PBEsol gives tetragonal PbSn4Se5 (space group I4/mmm) a formation enthalpy of -0.46 eV atom⁻¹.
PBEsol predicts that trigonal SrCeO3 (space group P3m1) has a formation enthalpy of -3.20 eV atom⁻¹. In experiments on SrCeO3 (Pnma), the formation enthalpy is -1687 kJ/mol (298.15 K, solution calorimetry in HCl + KI).
revTPSS gives TiVO4 (space group Cm) (remark: doubtful: it includes the strain energy of another functional's geometry) a formation enthalpy of -2.65 eV atom⁻¹.
optB88-vdW predicts that monoclinic Y6ScInN8 (space group P2/m) has a formation enthalpy of -1.95 eV atom⁻¹.
LDA predicts that 2H-ZnSe has a formation enthalpy of -0.65 eV atom⁻¹. In the lab, ZnSe (F-43m) shows a formation enthalpy of -163.2 kJ/mol (298 K).
LDA predicts that 3C-SiC (space group F-43m) (remark: doubtful: it includes the strain energy of another functional's geometry) has a formation enthalpy of -0.25 eV atom⁻¹. Experimentally, it has a formation enthalpy of -65.3 kJ/mol (cubic, beta, 298.15 K).
PBEsol gives rhombohedral InGa2AlSe6 (space group R3) a formation enthalpy of -0.51 eV atom⁻¹.
r2SCAN gives tetragonal Sr2ZrTiO6 (space group I4/m) (remark: doubtful: it includes the strain energy of another functional's geometry) a formation enthalpy of -3.55 eV atom⁻¹.
PW91 predicts that cubic PdFe (space group Pm-3m) (remark: not the ground state; doubtful: it includes the strain energy of another functional's geometry) has a formation enthalpy of 0.13 eV atom⁻¹.
PBE predicts that orthorhombic Be3CuO4 (space group Amm2) has a formation enthalpy of -2.05 eV atom⁻¹.
rev-vdW-DF2 predicts that HfTaNb2N4 (space group P3m1) (remark: doubtful: it includes the strain energy of another functional's geometry) has a formation enthalpy of -1.41 eV atom⁻¹.
r2SCAN predicts that orthorhombic Mg3Cd2O5 (space group Immm) (remark: doubtful: it includes the strain energy of another functional's geometry) has a formation enthalpy of -2.21 eV atom⁻¹.